Calculated properties

Crystal & Space group & Case & Theory & Remark & Result & observed \\
\hline
MgFePd6 & P4/mmm & Cd substituting for Mg, 1 in 4 & r2SCAN & - & mean density of states in a window of roughly ±0.4 eV centred on E$_{F}$ 0.740 states/eV per atom; DOS spin polarization near E$_{F}$ -22.02 %; total magnetic moment per cell 18.66 Bohr magnetons; largest local spin magnetic moment μ$_{spin}$ 3.547 Bohr magnetons & - \\
IrY$_{3}$ & Pnma, #62 & (1 0 0) slab, film 3.6 angstroms in thickness & r2SCAN+SOC & - & work function Φ 2.90 eV & - \\
h-Al$_{2}$Ti & - & Cu$_\text{Al}$ (site 3 of 3), 1 in every 24 substituted & MS-PBEl & doubtful: it includes the strain energy of another functional's geometry & energy of substitution 0.35 eV & - \\
Ca$_{2}$Sr$_{2}$SiGe$_{3}$N$_{4}$ & Pm, #6 & - & PET-OMat-S (machine-learned potential) & - & G$_{H}$ 40.07 GPa; VRH Young's modulus 101.4 GPa; maximum zone-centre phonon frequency ω$_{max}$ of the modelled cell 834.1 cm-1; Poisson's ratio (Hill) 0.265; polycrystalline longitudinal sound velocity 5.292 km s⁻¹; transverse wave speed c$_{T}$ in a polycrystalline solid 2.991 km s⁻¹ & - \\
VHfO$_{4}$ & - & (001)-cut slab, thickness ≈ 10 Å, indexed as {110} in the underlying tetragonal cell, S substituted for the outermost O & mBEEF & doubtful & work function Φ 7.04 eV & - \\
InPd$_{2}$Mn & Fm$\bar{3}$m, #225 & Mg$_\text{Mn}$, 1 in every 8 substituted & r2SCAN & - & cell parameter a 6.383 Å; average nearest-neighbor distance at the 8-coordinate dopant site 2.779 Å; ΔV/V (per-atom volumes) 0.342 % & - \\
NbLi$_{8}$O$_{6}$ & R$\bar{3}$, #148 & - & r2SCAN & doubtful: a missing or small moment may come from starting with too little spin, or none & mean density of states in a window of roughly ±0.4 eV centred on E$_{F}$ 0.398 states/eV per atom & - \\
manganese aluminum boride MAB phase & Cmmm, #65 & - & PBEsol & - & mean density of states in a window of roughly ±0.4 eV centred on E$_{F}$ 0.592 states/eV per atom; DOS spin polarization near E$_{F}$ 14.99 %; largest local spin magnetic moment μ$_{spin}$ 0.353 Bohr magnetons & ordered moment 0.71 μB (for Mn, 1.6 K, neutron powder diffraction) \\
Mo$_{5}$S$_{7}$SeTe$_{2}$ & Cm, #8 & - & HSE06+D3(BJ) & doubtful: it includes the strain energy of another functional's geometry & heat of formation -0.86 eV per atom & - \\
Ni$_{2}$PtCoSi$_{5}$ & P3m1, #156 & (11$\bar{2}$0) slab, film 3.7 angstroms in thickness & PBEsol & - & work function Φ 4.67 eV & - \\
tantalum(V) nitride (Ta$_{3}$N$_{5}$) & Cmcm, #63 & Re$_\text{Ta}$ (site 2 of 2), 1 in every 18 substituted & r2SCAN+D3(BJ)-ATM & - & total magnetic moment per cell 2 Bohr magnetons; largest local spin magnetic moment μ$_{spin}$ 0.879 Bohr magnetons & - \\
Rb2K2CdBi2 & R-3m & Hg substituting for Cd, 1 in 4 & N12 & - & theoretical largest spacing between adjacent energy levels near the Fermi level 0.254 eV; theoretical highest occupied to lowest unoccupied eigenvalue gap 0.254 eV & - \\
Pt$_{4}$RhTa$_{5}$ & P4/mmm, #123 & (1 0 1) slab, film 11.1 angstroms in thickness & EV93 & - & mean density of states in a window of roughly ±0.2 eV centred on E$_{F}$ 0.902 states/eV per atom & - \\
Al$_{3}$GaP$_{2}$Sb$_{2}$ & Cm, #8 & - & PBEsol & doubtful: two programs disagree under PBEsol & CBM effective mass 0.17 mₑ & - \\
Sc$_{6}$Sb$_{2}$As$_{3}$Te & C2/m, #12 & neutral Sc$_\text{i}$, supercell of 36 atoms & HSE12s & - & mean density of states in a window of roughly ±0.4 eV centred on E$_{F}$ 0.342 states/eV per atom & - \\
Nb$_{3}$ZrN$_{4}$ & P$\bar{6}$m2, #187 & (11$\bar{2}$0) slab, film 4.5 angstroms in thickness & HSE06 & - & work function Φ 3.84 eV & - \\
Pt$_{2}$RuSc$_{3}$ & P4/mmm, #123 & neutral Ru$_\text{Pt}$, supercell of 24 atoms & HSE06 & - & mean density of states in a window of roughly ±0.4 eV centred on E$_{F}$ 0.312 states/eV per atom & - \\
ordered Sn$_{0.375}$Ge$_{0.4375}$Si$_{0.1875}$ & Pm, #6 & neutral Si$_\text{i}$, supercell of 32 atoms & HSE12 & - & theoretical highest occupied to lowest unoccupied eigenvalue gap 0.083 eV & - \\
BiLaO$_{2}$Te & I4mm, #107 & - & HSE06 & - & theoretical largest spacing between adjacent energy levels near the Fermi level 1.385 eV; theoretical highest occupied to lowest unoccupied eigenvalue gap 1.385 eV & - \\
SrBaGeO$_{4}$ & P2$_{1}$/m, #11 & La$_\text{Ba}$, dopant: La, 25% & r2SCAN & - & cell parameter a 5.832 Å; lattice constant b 6.048 Å; lattice parameter c 7.208 Å & - \\
Ni$_{2}$PtPdHf$_{4}$Si$_{4}$ & Pm, #6 & - & HISS & - & polycrystalline longitudinal sound velocity 5.342 km s⁻¹; transverse wave speed c$_{T}$ in a polycrystalline solid 2.943 km s⁻¹; elastic Debye temperature θ$_{D}$ 379.3 K & - \\
SnMg$_{2}$SiP$_{4}$ & I$\bar{4}$, #82 & - & PBEsol & - & elastic stiffness constant C$_{13}$ 56.89 GPa; elastic stiffness constant C$_{33}$ 80.27 GPa; elastic stiffness constant C$_{44}$ 41.89 GPa; Poisson's ratio (Hill) 0.313; polycrystalline longitudinal sound velocity 6.028 km s⁻¹; transverse wave speed c$_{T}$ in a polycrystalline solid 3.146 km s⁻¹ & - \\
ZrPtGe & Pnma & - & r2SCAN+D3(BJ)-ATM & - & heat of formation -1.09 eV per atom & - \\
ZrMnZnCu3 & R3m & - & PBEsol & - & average volume per atom 13.7 Å^3/atom & - \\
ScAgTe2 & P-421m & (001) surface, 9.1 Å film & r2SCAN & - & electron affinity χ 4.10 eV & - \\
WZrPdSe$_{6}$ & - & Cl$_\text{Se}$ (site 4 of 6) in a sheet, 1 in every 18 substituted & LDA & doubtful: it includes the strain energy of another functional's geometry & energy of substitution -0.47 eV & - \\
Ga$_{2}$GeO$_{5}$ & Pnnm, #58 & W$_\text{Ge}$, 1 in every 4 substituted & PBEsol & doubtful: the moment doesn't fit the electron count, so bands are partly filled on this k-mesh & theoretical largest spacing between adjacent energy levels near the Fermi level 2.522 eV; theoretical highest occupied to lowest unoccupied eigenvalue gap 0.000 eV & - \\
CaPtSiGe2 & I4mm & - & r2SCAN+SOC & - & theoretical band gap E$_{g}$ 0.00 eV & - \\
ordered GaP$_{0.8}$Sb$_{0.2}$ & Cm, #8 & (0 1 0) slab, film 7.9 angstroms in thickness & HSE06 & - & mean nearest-neighbour distance 2.368 Å; distance between the top and bottom atomic planes of the slab 6.960 Å; minimum nearest-neighbour distance 2.319 Å & - \\
AlAuTa$_{2}$ & - & (110)-cut slab, thickness of about 8 Å, with substitution of the outermost Al by Sn & WC & - & theoretical band gap E$_{g}$ 0.00 eV & - \\
Ga$_{9}$Ir$_{2}$Ba & P6/mmm, #191 & Pt$_\text{Ir}$, 1 in every 4 substituted & SG4 & - & mean density of states in a window of roughly ±0.4 eV centred on E$_{F}$ 0.226 states/eV per atom & - \\
SnCdCu$_{2}$Se$_{2}$Te$_{2}$ & Fmm2, #42 & Cl$_\text{Te}$, 1 in every 8 substituted & PBEsol & - & mean density of states in a window of roughly ±0.4 eV centred on E$_{F}$ 0.310 states/eV per atom & - \\